{"compound": "PbTiCl3I3", "system": "free-standing 2D crystal, strained -0.8% along both in-plane axes", "method": "PW91", "remark": "doubtful", "E_vac − E_VBM [eV]": 6.0}
{"compound": "MoReSe4", "space_group": "P-6m2, no. 187", "system": "under 3 GPa pressure", "method": "DFT (LDA)", "DOS within ~0.2 eV of EF [states/eV per atom]": 0.533}
{"compound": "Ga4Al2N5Sb", "space_group": "P3m1, no. 156", "method": "DFT (r2SCAN)", "DOS within ~0.4 eV of EF [states/eV per atom]": 0.086}
{"compound": "NaCuSe", "space_group": "P4/nmm, no. 129", "system": "uniaxial strain ∥ [110]: +2.4%", "method": "PET-MAD-S 1.6 (machine-learned potential)", "frequency of the lowest Γ-point optical mode (negative values denote imaginary frequencies) [cm⁻¹]": 54.91}
{"compound": "RhSi", "space_group": "P2_1/c, no. 14", "method": "vdW-DF-cx", "computed energy band gap [eV]": 0.0}
{"compound": "Cr3Si-type Nb3Si", "method": "TPSS", "computed energy band gap [eV]": 0.0, "lab value": "band gap 0 eV (a metal, no gap)"}
{"compound": "ordered In0.5Ga0.25Al0.25N", "space_group": "Pm, no. 6", "system": "uniaxial ε_[001] = +2%, ε⊥ = 0", "method": "HSE06@PBE", "computed energy band gap [eV]": 1.6}
{"compound": "ordered Mg0.5Zn0.5WO4", "space_group": "P2, no. 3", "system": "uniaxial strain ∥ [001]: +2.4%", "method": "HSE06@PBE", "computed minimum direct band gap [eV]": 5.003}